1. RaLi₂GeSe₄ (I4̄2m), -0.8% uniaxial strain along [100]: DD-r²SCANH computed band-gap energy 2.95 eV
2. Cu₅Ir₂ (R3̄m): LDA computed band-gap energy 0.00 eV
3. TiZrSc₆O₂ (Cm), on the lattice of Sc6HfZrO2: WC computed band-gap energy 0.00 eV
4. ZnPd₂Li (Fm3̄m): r²SCAN computed band-gap energy 0.00 eV
5. Cd₃ZnTeSe₃ (R3m): HSE06 computed band-gap energy 1.48 eV
6. Nb2Cr3Fe (R-3m): LDA computed band-gap energy 0.00 eV
7. ReSeTe (P6₃mc): rev-vdW-DF2 (remark: doubtful: it relaxed to a cell whose proportions differ from the given one's by over 8%) computed band-gap energy 0.00 eV
8. Ag2MgGeS4 (I-42m): B1WC computed band-gap energy 1.88 eV
9. GaInB₂P₄ (P1): HSE06 computed band-gap energy 0.95 eV
10. PdPt₅ (P4/mmm): HSE06 computed band-gap energy 0.00 eV
11. magnesium metagermanate (P4mm): GW (G0W0@PBE) computed band-gap energy 3.69 eV; vs experiment: MgGeO3 (Pbca): optical gap = 5.68 eV (polycrystal, 295 K, diffuse reflectance)
12. Ni₂PtFe₃ (P3m1), on the lattice of Ru3PtNi2: HSE06 computed band-gap energy 0.00 eV
13. Bi₂CaS₄ (I422): evGW0@r²SCAN computed band-gap energy 0.98 eV
14. SnTi₃ (Cmcm), -4.5% biaxial strain in the (001) plane: AM05 computed band-gap energy 0.00 eV
15. sodium bismuth disulfide (R3m): DD-RSH-CAM computed band-gap energy 2.00 eV; vs experiment: NaBiS2 (alloy, Fm-3m): band gap = 1.4 eV (nanostructure, optical absorption)
16. NiAg₈ (I4/mmm), +1.5% biaxial strain in the (001) plane: r²SCAN+rVV10 computed band-gap energy 0.00 eV
17. PtCdLa₂O₆ (R3̄), +2.4% uniaxial strain along [1-100]: evGW@r²SCAN computed band-gap energy 4.04 eV
18. Rh₂CoFe₅ (I4/mmm), -2.25% biaxial strain in the (001) plane, other dimensions held: HSE06 computed band-gap energy 0.00 eV
19. GaIn₃As₂Sb₂ (Pmm2): HSE06 computed band-gap energy 0.18 eV
20. SnZrTiSe₆ (P312): PBEsol0 computed band-gap energy 1.05 eV
21. Ag₃AsO₃ (R3c): HSE06 computed band-gap energy 2.88 eV
22. CuAu-ordered In₀.₅Ga₀.₅P (P4̄m2), +2.4% biaxial strain in the (001) plane: GW (G0W0@PBEsol) computed band-gap energy 1.40 eV; vs experiment: unstrained In0.5Ga0.5P (alloy, F-43m): band gap = 1.92 eV (298 K, totally disordered alloy, near 1:1 Ga:In)
23. Al₃Ni₂Ru (P4/mmm): HSE06 computed band-gap energy 0.00 eV
24. Y2ScInN4 (Pmmm): SCAN0 computed band-gap energy 2.75 eV